Formula  Symmetry  System  Method  Remark  Result  experiment
Ni2In  Fd-3m  -  r2SCAN meta-GGA  doubtful  300 K electron mean free path 2.907 nm  -
Ga2AlN3  C222_1  -  DFT-LDA  -  cell volume per atom 10.9 Å³ per atom  -
Na3H2At  I4/mmm  (001) biaxial strain, ε = -1%  PET-MAD-S 1.6+D3(BJ) (machine-learned potential)  -  cell volume per atom 20.0 Å³ per atom  -
HgZn4Se2Te3  R3m  -  r2SCAN meta-GGA  -  heat of formation -0.55 eV/atom  -
MoPtAl2  P4/mmm  -  PBEsol+DMFT  -  maximum dynamically screened moment of a d shell in the paramagnetic state 0.429 Bohr magnetons; instantaneous d-shell moment (maximum over sites) 1.796 Bohr magnetons; quasiparticle mass enhancement 1/Z 1.337  -
Ga2BP3  P3m1  (0001) biaxial strain, ε = -1.5%  TPSSh  -  theoretical lowest direct band-gap energy E_dir 1.742 eV  -
SnF4  I-43m  at 6 GPa  r2SCAN+D3(BJ)  -  cell volume per atom 11.4 Å³ per atom  SnF4 (I4/mmm) at ambient pressure: volume 13.01 Å³/atom (diffraction)
gallium arsenate (GaAsO4)  C222_1  -  r2SCAN meta-GGA  -  static k value 5.3  -
Sc2Rh3Ge  R-3m  -  HSE06 hybrid DFT  -  density of states within about 0.2 eV of the Fermi energy 0.515 states/eV per atom  -
Au3AsSe4  P-43m  -  DFT (PBEsol)  without LO-TO splitting  highest phonon wavenumber at q = 0 (without LO–TO splitting) 155 cm⁻¹  -
RbBeCl3  Cmc21  +2.4% uniaxial strain along [001]  DFT (PBEsol)  without LO-TO splitting  highest phonon wavenumber at q = 0 (without LO–TO splitting) 629 cm⁻¹  -
HfZrGe  P4/nmm  -  BEEF-vdW  -  theoretical VBM–CBM gap 0.00 eV  -
WV2S2Se4  Cm  keeping the WMo2S2Se4 lattice  r2SCAN+D3(BJ)  without LO-TO splitting  highest phonon wavenumber at q = 0 (without LO–TO splitting) 404 cm⁻¹  -
AgCd2AlTe4  I-42m  -  PET-MAD-S 1.6+D3(BJ) (machine-learned potential)  -  cell volume per atom 32.3 Å³ per atom  -
Cu2NiZrO4  P2/m  -  r2SCAN meta-GGA  -  total magnetic moment per atom 0.25 Bohr magnetons per atom  -
copper indium sulfide (CuInS2)  P3m1  -  DFT (PBEsol)  -  cell volume per atom 20.8 Å³ per atom  CuInS2 (I-42d): volume 21.22 Å³/atom (diffraction)